PET-OMat-S (machine-learned potential) predicts that AlB2InN4 in P3m1 (remark: without LO-TO splitting) has a highest Γ-point phonon frequency of 1231 cm⁻¹.
Measurements on O2Si (P42/mnm) find an optical gap of 8.75 eV (single crystal, 290 K, optical absorption threshold). HSE06@PBE gives rutile-type O2Si a calculated lowest direct bandgap of 7.310 eV.
DFT (PBE) gives Hf2O8SiSn in I-4m2 (+2% biaxial strain in the (100) plane, other dimensions held) a half-trace of the in-plane stress tensor (compression negative) of 7.586 GPa.
Measurements on In2O3 (Ia-3) find a band gap of 2.6 eV. DFT (PBEsol) gives In2O3 in P-3m1 a calculated lowest direct bandgap of 0.723 eV.
DFT (PBE) predicts that SnHgSe2 in R-3m has a calculated bandgap energy of 0.0 eV.
revPBE predicts that O4SiZr in Cmmm has a lowest optical phonon frequency at Γ (imaginary shown as negative) of 130.8 cm⁻¹.
DFT (PBE) gives an atomically thin sheet of FeTe a work function of 4.2 eV.
HSE06@PBE gives BiGaO3 in C2/m (-0.8% uniaxial strain along [001]) a calculated lowest direct bandgap of 2.738 eV.